Simulation summary

Task: estimate the rVV10 result for orthorhombic C4H6O2 (space group Fdd2) (under 4 GPa).
Answer: volume per atom 7.7 Å³ per atom

Q: What does DFT (PBEsol) give for orthorhombic Ir5 W1 (space group Amm2) (ε_biax = +1.2% in the (100) plane)?
A: The volume per atom is 14.5 Å³ per atom.

Q: What does DFT (PBEsol) give for monoclinic Mg1 Zn2 (space group C2/c)?
A: The theoretical bandgap is 0.00 eV.
In the lab, Mg1 Zn2 (phase not stated) shows a band gap of 0 eV (metallic, no gap).

Q: What does DFT (PBEsol) give for tetragonal Co10 Mn8 Ni1 Pd1 (space group I4/mmm) (under 2.5 GPa)?
A: The a is 3.937 Å, the c is 28.45 Å, the ρ is 8.991 g/cm3, the ⟨d_NN⟩ is 2.405 Å, the min. Co–1NN distance is 2.357 Å and the first-shell Co bond distance (max.) is 2.807 Å.

Q: What does PET-MAD-S 1.6 (machine-learned potential) give for LiAgPb2S3 (space group Cm)?
A: The ΔH_f is -0.73 eV/atom.

Q: What does DFT (PBEsol) give for γ-ZrH (space group P42/mmc) (+0.8% biaxial strain in the (001) plane)?
A: The total energy per atom referenced to zero strain is 0.401 meV atom⁻¹ and the mean biaxial stress (tension positive) is 1.077 GPa.

Q: What does HSE06 hybrid DFT give for Ag2HgSnSe4 (space group Pmn21) (+2% uniaxial strain along [001])?
A: The theoretical bandgap is 0.45 eV.

Q: What does r2SCAN meta-GGA give for antiperovskite Ba3SnO (space group Pm-3m) (+3% uniaxial strain along [001])?
A: The volume per atom is 33.2 Å³ per atom.
As measured, unstrained Ba3SnO (Pm-3m) has a volume of 32.34 Å³/atom (diffraction).

Q: What does DFT-LDA give for hexagonal S1 Ti1 (space group P-6m2) (ε_biax = +2.4% in the (11-20) plane)?
A: The theoretical bandgap is 0.00 eV.

Task: estimate the TASK result for triclinic Ag1 Ga1 P2 S5 Se1 (space group P1) (remark: doubtful).
Answer: directional harmonic mean hole mass ⟨1/m_h*⟩⁻¹ 1.134 m₀

Q: What does r2SCAN meta-GGA give for tetragonal Ni1 O2 Rb3 (space group P42/mnm) (ferromagnetic configuration)?
A: The net spin moment is 0.17 Bohr magnetons per atom.

Task: estimate the DFT (PBEsol) result for tetragonal In3 O2 Y6 (space group I4/mmm) (ε_biax = +0.8% in the (001) plane).
Answer: volume per atom 24.0 Å³ per atom

Q: What does MACE-MPA-0 (machine-learned potential) give for orthorhombic Al1 Ga1 Nb2 (space group Fdd2)?
A: The ΔE relative to the P2/c configuration is -10.78 meV atom⁻¹.

Task: estimate the HSEsol+SOC result for monoclinic Ag1 Cu6 Ni1 (space group P2/m).
Answer: theoretical bandgap 0.00 eV

Task: estimate the r²SCAN+D3(BJ) result for monoclinic P4 S3 Se2 (space group C2/c) (fixed As4Se2S3 cell).
Answer: ⟨d_NN⟩ 2.163 Å and average distance from the P site to its 3 nearest neighbors 2.235 Å

Q: What does SevenNet-0 (machine-learned potential) give for rhombohedral Au1 F6 Ir1 (space group R-3) (remark: doubtful: it relaxed to a cell whose proportions differ from the given one's by over 8%)?
A: The volume per atom is 15.5 Å³ per atom.

Q: What does HSE06 hybrid DFT give for monoclinic Co4 Fe1 Ni8 (space group C2/m) (remark: doubtful: it includes the strain energy of another functional's geometry)?
A: The ΔH_f is -0.10 eV/atom.

Q: What does DFT (PBEsol) give for tetragonal Bi2 Cr2 Ra1 (space group I4/mmm) (ε_biax = +1% in the (110) plane)?
A: The a is 4.718 Å, the c is 12.76 Å, the ρ is 8.751 g/cm3, the ⟨d_NN⟩ is 2.966 Å, the min. Bi–1NN distance is 2.776 Å and the first-shell Bi bond distance (max.) is 2.776 Å.

Q: What does DFT (PBEsol) give for corundum-type Mg4Ta2O9 (space group P-3c1) (+0.75% biaxial strain in the (0001) plane)?
A: The volume per atom is 10.9 Å³ per atom.
As measured, unstrained Mg4Ta2O9 (P-3c1) has a volume of 10.82 Å³/atom (diffraction).

Task: estimate the DFT (PBEsol) result for orthorhombic Cu2 Hg1 S2 Se2 Sn1 (space group Fmm2) (ε_biax = +0.8% in the (001) plane).
Answer: volume per atom 22.7 Å³ per atom

Q: What does MACE-MPA-0 (machine-learned potential) give for monoclinic Sn3 Te4 (space group C2/m) (remark: doubtful)?
A: The G_H is 11.66 GPa, the Young's modulus E in the Hill approximation is 30.51 GPa, the Poisson's ratio (Voigt–Reuss–Hill average) is 0.308, the longitudinal wave speed c_L in a polycrystal is 2.596 km/s, the isotropic aggregate V_S is 1.367 km/s and the elastic Debye temperature θ_D is 141.9 K.

Task: estimate the PET-OMat-S (machine-learned potential) result for rhombohedral N7 Ru3 Ti2 Zr2 (space group R3m) (remark: without LO-TO splitting).
Answer: highest phonon wavenumber at q = 0 (without LO–TO splitting) 634 cm-1

Task: estimate the DFT-LDA result for tetragonal Co9 Cu1 Fe2 (space group P4/mmm) (remark: doubtful: it includes the strain energy of another functional's geometry).
Answer: ΔH_f 0.08 eV/atom

Q: What does rVV10 give for hexagonal C1 Si1 Ta2 (space group P63/mmc)?
A: The electronic density of states near the Fermi level (within about 0.2 eV) is 0.330 states/eV per atom.